Computed values

ZrO2 (space group P42/nmc) (+1% biaxial strain in the (100) plane) was studied in WC, where its V/N equals 11 A^3/atom. In experiments on unstrained ZrO2 (P42/nmc), the volume is 11.16 Å³/atom (diffraction).
Within PBEsol, InZrY2O (space group P4/mmm) is found to have an elastic tensor component C33 of 219.1 GPa, an elastic tensor component C44 of 51.18 GPa, a directionally averaged bare plasma frequency of 3.402 eV, a basal-plane Drude plasma energy ħω_p of 3.598 eV, a c-axis unscreened plasma energy of 2.972 eV and a ρ × λ (directional average) of 17.74 10⁻¹⁶ Ω m².
Within PBEsol, Rb2As2Cl3F5 (space group P1) is found to have an average electronic part of the relative permittivity of 2.431 and a n_avg (long-wavelength limit, mean over directions) of 1.559.
ordered Ga0.625Al0.375Sb0.25As0.75 (space group Amm2) was studied in r2SCAN, where its average electron effective mass equals 0.09 m₀.
Within SevenNet-l3i5 (machine-learned potential), CrV3 (space group P4/mmm) (with the lattice vectors of Ta3Cr) is found to have a lowest zone-centre optic mode frequency (negative when imaginary) of -112.0 cm⁻¹.
Hf2InN (space group R-3m) was studied in PBEsol (remark: without LO-TO splitting), where its highest phonon wavenumber at q = 0 (without LO–TO splitting) equals 541 cm⁻¹.
Within r2SCAN, LaTeO3F (space group P-1) is found to have a V/N of 20 A^3/atom.
CrB-type YSi ([010] axis strained uniaxially by -3%) was studied in PBEsol, where its lowest zone-centre optic mode frequency (negative when imaginary) equals 156.8 cm⁻¹.